tetragonal Cu3Si4 [I4/mmm] by PET-OMat-S (machine-learned potential) => formation energy 0.28 eV per atom
cubic Al2CoFe [Fm-3m], pressurized to 5 GPa by EAM (force field) => volume per atom 12.7 Å^3/atom
tetragonal PdCa3Ba [I4mm] by PBEsol => lowest ω_opt(Γ) (< 0 if imaginary) 56.75 cm^-1
orthorhombic MoNbN2 [Pmc2_1] by r2SCAN => electron-phonon coupling strength λ 0.617, mean free path le of conduction electrons at room temperature 4.712 nm
RbMgCl3 [Pm-3m] by r2SCAN => direction-averaged optical dielectric constant 2.708, direction-averaged n(0) 1.646, birefringence (ne − no) 0.000
tetragonal GaMoTi2 [P4/mmm] by r²SCAN+SOC => electronic DOS in a window of about ±0.2 eV centered on the Fermi energy 0.614 states/eV per atom, Fermi velocity averaged over the Fermi surface 3.824 10⁵ m/s
L10 FeNi by EAM (force field) (remark: without LO-TO splitting) => maximum zone-center phonon frequency (no LO-TO splitting) 512 cm^-1
NbZr5C6 [P-3m1] by r2SCAN => volume per atom 12.7 Å^3/atom
cubic AuPtY2 [Fm-3m] by PET-OMAD-S (machine-learned potential) => volume per atom 21.3 Å^3/atom
tetragonal Bi2Mg2Sr [I4/mmm], +1% (001) biaxial strain by HSE06 => lattice strain Δd/d0 of the (001) planes -0.461 %
Ti4Pt4Ge3Si [Amm2] by r2SCAN => hole conductivity effective mass (directional harmonic mean) 0.632 m_0
rhombohedral ZrPdF6 [R-3] by PBEsol => electronic DOS in a window of about ±0.2 eV centered on the Fermi energy 0.876 states/eV per atom
Sn3SSe5 [P3m1] by HSE06+D3(BJ) => calculated direct band gap 1.592 eV, hole conductivity effective mass (directional harmonic mean) 0.681 m_0, Voigt–Reuss–Hill shear modulus 24.83 GPa, VRH Young's modulus 61.91 GPa, elastic stiffness constant C11 124.2 GPa, elastic stiffness constant C12 33.69 GPa [lab value: Sn3SSe5 (alloy, P-3m1): optical gap 1.41 eV (300 K, piezoreflectance)]
tetragonal ZnAu2Pd [I-4m2] by LDA => electronic DOS in a window of about ±0.2 eV centered on the Fermi energy 0.252 states/eV per atom, Fermi velocity averaged over the Fermi surface 10.63 10⁵ m/s
Mg2SeTe [I-42d], +2.4% biaxial strain in the (001) plane by r2SCAN => volume per atom 30.2 Å^3/atom
trigonal Ni2ZrLaGe2 [P-3m1] by PBEsol => lowest ω_opt(Γ) (< 0 if imaginary) 52.89 cm^-1
monoclinic ordered Ca2Ta0.5Nb0.5N3 [C2] by r²SCAN+D3(BJ)-ATM+SOC => formation energy -1.47 eV per atom
tetragonal AlCoMn [P4/nmm] by PET-OMat-S (machine-learned potential) => elastic stiffness constant C44 157.4 GPa, Poisson's ratio (Hill) 0.259, aggregate compressional wave velocity VP 6.797 km/s, polycrystalline transverse sound velocity 3.879 km/s, Debye characteristic temperature from elastic data 566.6 K
γ-CuBr [F-43m] by PET-MAD-S 1.6 (machine-learned potential) (remark: without LO-TO splitting) => maximum zone-center phonon frequency (no LO-TO splitting) 136 cm^-1 [lab value: highest zone-centre phonon 135 cm⁻¹ (77 K, inelastic neutron scattering)]
monoclinic IBr [P2_1/c], in the ICl lattice by rVV10 (remark: without LO-TO splitting) => maximum zone-center phonon frequency (no LO-TO splitting) 209 cm^-1
tetragonal Pd5AuAs [P4/mmm] by r2SCAN => volume per atom 16.0 Å^3/atom
monoclinic HfGe3O8 [P2/m], in the HfTi3O8 lattice by optB86b-vdW => calculated direct band gap 0.953 eV
monoclinic HfPbK2Te4 [P2/m], pressurized to 2 GPa by PBEsol (remark: without LO-TO splitting) => maximum zone-center phonon frequency (no LO-TO splitting) 171 cm^-1
CdLa3O [Pm-3m], +2% uniaxial strain along [110], other dimensions held by r2SCAN (remark: without LO-TO splitting) => maximum zone-center phonon frequency (no LO-TO splitting) 330 cm^-1